First-principles data

## intermetallic Mg4Cu3Ga [P4/mmm]
GGA-PBEsol results
ρ(300 K): 7.8 uOhm cm

## Cd3Be2SSe4 [R3m]
SevenNet-l3i5 (machine-learned potential) results
formation energy per atom: -0.61 eV atom⁻¹

## SiSSe [Ima2], at 2 GPa
rVV10 results
remark: without LO-TO splitting
highest phonon wavenumber at q = 0 (without LO–TO splitting): 556 cm^-1

## beryllium mercury zinc sulfide (Be2Hg2ZnS5) [I-4m2], -2.4% uniaxial strain along [110]
HSE06 results
calculated band gap: 2.02 eV

## barium calcium oxide (Ba2CaO3) [C2/c]
GGA-PBEsol results
low-frequency dielectric constant: 23.6

## magnesium iridium gallium germanide (Mg3IrGa3Ge2) [P-62m]
GGA-PBEsol results
ρ(300 K): 19.0 uOhm cm

## TiReS3Se [P3m1]
r²SCAN results
average DOS within approximately ±0.2 eV of the Fermi level: 0.505 states/eV per atom
spin polarisation near the Fermi level: 65.98 %
largest local magnetic moment (spin contribution): 0.559 μB

## Rb2ZnGeSe4 [I-42m]
r²SCAN results
formation energy per atom: -0.96 eV atom⁻¹

## 4H-SnS2 [P63mc], +2% biaxial strain in the (0001) plane
r2SCAN+rVV10 results
energy relative to the unstrained structure: 8.969 meV/atom
average in-plane stress (σxx + σyy)/2 (tensile > 0): 3.034 GPa

## calcium tin oxide (Ca2Sn3O8) [C2/m], +2% uniaxial strain along [010], other dimensions held
HSE06+BSE results
589 nm refractive index with excitonic contributions included: 1.958

## zinc iodide (ZnI2) [P-3m1]
rVV10 results
remark: without LO-TO splitting
highest phonon wavenumber at q = 0 (without LO–TO splitting): 148 cm^-1

## rutile RuO2, +0.5% uniaxial strain along [100]
r2SCAN+SOC results
volume per atom: 10.4 Å³/atom
observed: unstrained RuO2 (P42/mnm): volume = 10.46 Å³/atom (diffraction)

## PtSi4C4Sn [P3m1], +1.5% biaxial strain in the (11-20) plane, other dimensions held
r²SCAN results
average nearest-neighbor distance ⟨dNN⟩: 1.952 angstrom
minimum first-shell distance around C: 1.855 angstrom
d_max from C to its first coordination shell: 1.975 angstrom

## VN [I41md]
r²SCAN results
volume per atom: 8.5 Å³/atom
observed: VN (Fm-3m): volume = 8.77 Å³/atom (diffraction)

## intermetallic Y3Ru2Pt [P4/mmm], on the lattice of Y3Ru2Ni
r²SCAN results
remark: doubtful
ħω_p,ab: 4.384 eV

## AlB3N4 [P-43m]
GFN1-xTB (tight binding) results
volume per atom: 7.2 Å³/atom

## beryllium zinc selenide (BeZnSe2) [R3m], +3% uniaxial strain along [0001]
r²SCAN results
volume per atom: 20.3 Å³/atom

## W2VMo [Fm-3m]
HSE06 results
formation energy per atom: -0.10 eV atom⁻¹

## lutetium selenide (Lu2Se3) [P-3m1]
r²SCAN results
remark: without LO-TO splitting
highest phonon wavenumber at q = 0 (without LO–TO splitting): 196 cm^-1

## Rb2PtSe2 [Immm], on the lattice of Rb2PtS2
GGA-PBEsol results
lowest zone-centre optic mode frequency (negative when imaginary): 47.97 cm^-1
mean high-frequency relative permittivity: 6.367
directionally averaged long-wavelength refractive index: 2.523

## rock-salt CdS [Fm-3m], +1% biaxial strain in the (110) plane
r²SCAN results
volume per atom: 20.5 Å³/atom
observed: unstrained CdS (F-43m): volume = 24.81 Å³/atom (diffraction)

## strontium molybdenum oxide (SrMoO4) [C2/c], on the lattice of HgMoO4
r²SCAN results
mean high-frequency relative permittivity: 3.745
directionally averaged long-wavelength refractive index: 1.935
observed: unstrained SrMoO4 (I41/a): refractive index = 1.91 (at 589 nm)

## CoAg3C6As6 [P-31m]
GGA-PBEsol results
remark: doubtful: the cell is unstable against strain in DFT
elastic constant C13: 22.42 GPa
elastic constant C33: 60.56 GPa
elastic constant C44: -42.40 GPa

## barium silver arsenide (BaAg2As2) [I4/mmm]
HSE06 results
calculated band gap: 0.00 eV

## GaAl3BAs5 [R3m], -1.5% biaxial strain in the (0001) plane
HSE06 results
lowest zone-centre optic mode frequency (negative when imaginary): 51.54 cm^-1

## C15 TaCr2, +2% uniaxial strain along [111]
rev-vdW-DF2 results
calculated band gap: 0.00 eV

## TiFe2Co2Au [Imm2], +2% biaxial strain in the (001) plane, other dimensions held
r²SCAN results
remark: doubtful
average DOS within approximately ±0.2 eV of the Fermi level: 0.596 states/eV per atom
spin polarisation near the Fermi level: -34.60 %
largest local magnetic moment (spin contribution): 2.875 μB
energy relative to the unstrained structure: 11.43 meV/atom
average in-plane stress (σxx + σyy)/2 (tensile > 0): 6.659 GPa

## BaAl2Po4 [I422]
MS0 results
electron band mass: 0.28 m_e

## intermetallic WRuIr2 [P4/mmm], on the lattice of WRuNi2
LDA results
calculated band gap: 0.00 eV

## BAl2As2Sb [Pm]
r²SCAN results
formation energy per atom: -0.24 eV atom⁻¹

## intermetallic PtZn2 [P-3m1]
vdW-DF3-opt1 results
remark: doubtful
mean carrier speed at the Fermi energy: 7.891 10⁵ m/s

## Mg2Sn2GeO8 [C2]
r²SCAN results
remark: doubtful
harmonic mean of the directional hole effective masses: 2.623 m_e